Ti₃Au (P4/mmm), +2% biaxial strain in the (001) plane, other dimensions held by HSE12s => lowest Γ-point phonon frequency excluding acoustic modes (imaginary reported as negative) 94.54 cm^-1
SrO₃ (Aea2) by DD-PBE0 => computed min. direct gap 6.479 eV
NbRu (P4/nmm) by SOGGA11 => volume 16.0 Å³ per atom [expt.: NbRu (P4/mmm): volume = 15.88 Å³/atom (diffraction)]
Nb₂Cr₃Mo (R-3m), -0.5% biaxial strain in the (0001) plane by PBEsol => density of states within about 0.2 eV of the Fermi energy 1.200 states/eV per atom, E(ε) − E(0) 0.509 meV atom⁻¹, mean in-plane stress (negative in compression) -1.391 GPa
CsK₂I₃ (P-3m1) by LDA => computed energy gap 3.90 eV
Nb₃Co₂Cu (P-3m1), -1% uniaxial strain along [11-20] by r2SCAN+rVV10 => density of states within about 0.2 eV of the Fermi energy 0.795 states/eV per atom, E(ε) − E(0) 0.913 meV atom⁻¹, axial stress under uniaxial loading (tensile positive) -2.101 GPa
ordered Sn₀.₂₅Ge₀.₇₅Te₂ (P-4) by PET-MAD-S 1.6 (machine-learned potential) (remark: doubtful: it relaxed to a cell whose proportions differ from the given one's by over 8%) => volume 36.2 Å³ per atom
Hf₂TaSi₆ (C222) by r2SCAN => E_f -0.47 eV atom⁻¹
ordered Si₀.₅Ge₀.₅ (P-6m2), +3.6% shear strain between [0001] and [11-20] by r2SCAN => lowest Γ-point phonon frequency excluding acoustic modes (imaginary reported as negative) 66.72 cm^-1
CdAlSbS (R3m) by HSE06 => computed min. direct gap 1.027 eV
Sn₂As₂Te₅ (P-3m1) by mTASK (remark: doubtful: the gap is so narrow that the bands may be inverted) => harmonic average of the effective mass of holes over crystal directions 0.074 m0
ordered PbS₀.₆Se₀.₄ (R-3m), -4.5% uniaxial strain along [0001] by PBEsol => lowest Γ-point phonon frequency excluding acoustic modes (imaginary reported as negative) 33.59 cm^-1